Computed values

GFN1-xTB (tight binding) gives Al2AsP in P3m1, trigonal ((2+2) SL) a mean atomic volume of 21.5 A^3/atom.
PBE predicts that gallium antimonide has a mean atomic volume of 29.9 A^3/atom.
PBEsol predicts that AlInGa2Sb4 in P222 (1 + 1 superlattice) has a mean atomic volume of 23.8 A^3/atom.
When Au (Fm-3m) is measured, the volume is 16.96 Å³/atom (diffraction). r2SCAN gives gold a mean atomic volume of 17.6 A^3/atom.
PBEsol predicts that NaAgAu2O2 in Cmme (1 + 1 superlattice) has a mean atomic volume of 17.8 A^3/atom.
optB88-vdW gives bulk Janus 3R-MoSSe a mean atomic volume of 19.9 A^3/atom.
PET-OMat-S (machine-learned potential) gives NbCrAlC in P63mc, hexagonal a mean atomic volume of 13.1 A^3/atom.
PBEsol predicts that Zr2TaNbC2N2 in Pc, monoclinic ((2+2) SL) has a mean atomic volume of 11.5 A^3/atom.